Computed values

- GaCuSrBa [R3m, rhombohedral]: HSE06 volume 37.3 Å³/atom
- Zn3AuPd2 [P4/mmm, tetragonal], at a pressure of 5 GPa: OFR2 volume 13.9 Å³/atom
- YMg2 [I4/mmm, tetragonal]: r²SCAN volume 25.9 Å³/atom [experimental value: YMg2 (P63/mmc): volume 25.65 Å³/atom (diffraction)]
- Hg3ZnSeTe3 [Pm]: HSE06 volume 32.2 Å³/atom
- Ba2SbZnN [P4/mmm, tetragonal]: LDA volume 26.9 Å³/atom
- V2Nb2CN3 [Pmm2]: PET-OMat-S (machine-learned potential) volume 10.1 Å³/atom
- Ga2Co3B2 [Cmmm, orthorhombic]: r²SCAN volume 9.7 Å³/atom
- IrNiRu [I4mm, tetragonal]: SevenNet-0 (machine-learned potential) volume 13.1 Å³/atom
- Al4InBAs6 [P3m1, trigonal]: r²SCAN volume 22.3 Å³/atom
- Bi3Nb2Ta [I41md, tetragonal]: PBEsol volume 22.4 Å³/atom
- ZnAu5Sr [I-4m2, tetragonal]: r²SCAN volume 19.6 Å³/atom
- AlBAs2 [R3m], at 20 GPa: LDA volume 15.0 Å³/atom
- CaMg3Te4 [P-43m]: PET-OMat-S (machine-learned potential) volume 37.0 Å³/atom
- GaAl2Sb3 [P3m1]: r²SCAN volume 29.3 Å³/atom
- ScFe2MoN [P4/mmm, tetragonal]: PET-OMat-S (machine-learned potential) volume 12.6 Å³/atom
- CGe5 [P3m1, trigonal]: r²SCAN volume 19.2 Å³/atom
- ordered Cd0.5Hg0.5S [P-4m2, tetragonal], at a pressure of 4 GPa: PBEsol volume 23.6 Å³/atom
- chalcopyrite cadmium germanium diarsenide, uniaxial strain ∥ [110]: -1.5%: HSE06 volume 25.2 Å³/atom
- Zn2Pt2La [P4/mmm, tetragonal]: MS2 volume 19.2 Å³/atom
- GaAlMgO4 [Imma, orthorhombic]: B1WC volume 9.8 Å³/atom
- AlGa2In2As5 [I-4m2, tetragonal]: PBEsol volume 24.8 Å³/atom
- HgZnZr2Sc8 [I4/mmm, tetragonal], uniaxial strain ∥ [110]: +2%: HSE12s volume 23.8 Å³/atom
- wurtsalt ZrZnN2 [P3m1, trigonal]: r2SCAN+D3(BJ)-ATM volume 12.2 Å³/atom
- AlCd3ScO6 [R3m, rhombohedral], at a pressure of 8 GPa: PBEsol volume 12.5 Å³/atom